With MS2, we obtain for C15 LaRh₂ (#227) a volume of 18 Å³/atom. In experiments on it, the volume is 18.49 Å³/atom (diffraction).
Calculations on rock-salt BaSe (Fm-3m) with MS2 yield a volume of 36 Å³/atom. When BaSe (Fm-3m) is measured, the volume is 35.94 Å³/atom (diffraction).